Computed values

1. HgGaSbTe (Pmn21), temperature: 300, grain: 20, mass of: Hg, mass: 69.7: Boltzmann equation in r2SCAN+rVV10, with Hg's mass set to 69.7 (remark: without scattering by electrons) orientation-averaged phonon thermal conductivity at 300 K from the Boltzmann transport equation using r²SCAN and a modified mass for one element 1.84 W/(m·K), largest principal value of the r2SCAN BTE lattice thermal conductivity tensor at 300 K with the mass of one element artificially altered 2.55 W/(m·K), lowest directional κ_L at 300 K (r2SCAN, phonon BTE, mass of one element altered) 1.27 W/(m·K), r2SCAN-BTE phonon thermal conductivity anisotropy factor (highest/lowest direction) at 300 K after changing the atomic mass of one element 2.00, orientationally averaged lattice thermal conductivity κ_l at 300 K with monoisotopic elements and mass substitution on one species (Peierls–Boltzmann equation, r2SCAN) 1.85 W/(m·K), lattice thermal conductivity along the a axis at 300 K from the Boltzmann transport equation in r2SCAN with the atomic mass of one element changed 2.55 W/(m·K)
2. (213̄1) rhombohedral Mg₂CoZn₃ surface (R3̄m, no. 166): r²SCAN surface energy σ 1.31 J/m2
3. tetragonal Nb₃Au₂ (I4/mmm, no. 139): r²SCAN logarithmic average phonon frequency ω_log in r2SCAN 15.5 meV, London magnetic penetration depth of the defect-free crystal from r2SCAN 56 nm, coherence length ξ of the defect-free superconductor calculated with the r2SCAN functional 377 nm, Fermi-surface variation of the superconducting energy gap Δ calculated with r2SCAN 75 %, r2SCAN product λ⟨ω²⟩ of EPC constant and mean square phonon frequency 173 meV²
4. ilmenite-type zinc metagermanate (R3̄, no. 148), temperature: 300, mass of: Zn, mass: 24.3: Boltzmann equation in the hybrid HSE06, with Zn's mass set to 24.3 orientationally averaged κ_ph at T = 300 K from the BTE with HSE06 force constants and an artificial mass for one element 11.70 W/(m·K), maximum directional κ_lat at T = 300 K from the phonon BTE with HSE06 force constants and an artificial mass for one element 13.47 W/(m·K), lowest directional κ_L at 300 K from the HSE06 phonon Boltzmann transport equation with one element's mass modified 8.17 W/(m·K), ratio of maximum to minimum directional lattice thermal conductivity at 300 K from the Boltzmann transport equation with HSE06 and a modified atomic mass for one element 1.65, mean lattice thermal conductivity κ_l at 300 K from HSE06 Boltzmann transport, with all elements monoisotopic and one assigned a different mass 11.87 W/(m·K), mean relative phonon linewidth at 300 K (BTE, HSE06, one element's mass changed) 1.79 %
5. orthorhombic AlNb₃O₉ (Pmc2₁, no. 26): HSE06, with a core hole and no reference average O 1s core-electron binding energy (CEBE) computed with a core hole in HSE06 526.56 eV
6. wolframite-type magnesium tungstate: r²SCAN rigidity modulus 67 GPa, Young's modulus 175 GPa
7. epsilon-FeSi-type nickel monosilicide: linear response in r2SCAN total EPC strength 0.24
8. orthorhombic zinc monoarsenide, temperature: 600, carriers: electrons, doping: 19: r2SCAN's bands with HSE06's correction to the gap (with spin-orbit coupling) theoretical E_g (with SOC) 0.91 eV; vs expt.: ZnAs (Pbca): band gap = 0.9 eV (diffuse reflectance)
9. MnWO4 (P2/c): r²SCAN κ-weighted median phonon MFP (r2SCAN, BTE, 300 K) 21.6 nm, four-phonon contribution to the total scattering rate of heat-carrying phonons at 300 K (BTE, r2SCAN) 4.7 %
10. tetragonal Sc₄O₅ (I4/m, no. 87): Meep, on r2SCAN wire-grid extinction ratio (ER) at λ = 365 nm 1.1 dB, 365 nm transmittance as a wire-grid polarizer 81 %
11. orthorhombic SmInS₃ (Pnma, no. 62): derived from perturbation theory for the dielectric response (r2SCAN) maximum principal refractive index n_max 2.93, average In BEC 3.80 e
12. hexagonal rubidium hexafluoromanganate(IV): HSE06 with independent particles Abbe value based on the HSE06 electronic structure 45.3, HSE06 high-frequency dielectric constant in the independent-particle approximation 2.26
13. orthorhombic Cu₂TiO₃ (Cmc2₁, no. 36): Boltzmann equation in r2SCAN proportion of κ_L due to wave-like phonon tunnelling at 300 K (Boltzmann equation, r2SCAN) 15.60 %, ratio of largest to smallest principal lattice thermal conductivity at 300 K from the phonon Boltzmann equation at the r²SCAN level 1.56, minimum over directions of the lattice thermal conductivity κ_l at 300 K from r2SCAN Boltzmann transport 1.48 W/(m·K), mean fractional phonon linewidth ⟨Γ/ω⟩ at T = 300 K from r²SCAN 4.0 %, avg. lattice thermal conductivity (LTC) at 300 K with the r2SCAN meta-GGA 1.99 W/(m·K)
14. orthorhombic Co₅Ni₃ (Cmmm, no. 65): r2SCAN, for the best-conducting or the mean polarisation (remark: above a zero of ε1 at 6.36 eV that is too damped to count) energy ħω_pl of the lowest plasma resonance (highest-conductivity or mean polarisation) 11.98 eV
15. AgBiOTe (P4/nmm): r2SCAN+rVV10 bulk modulus B 77 GPa
16. (331) cubic mercury polonide surface (Fm3̄m, no. 225): r²SCAN surface energy σ 0.22 J/m2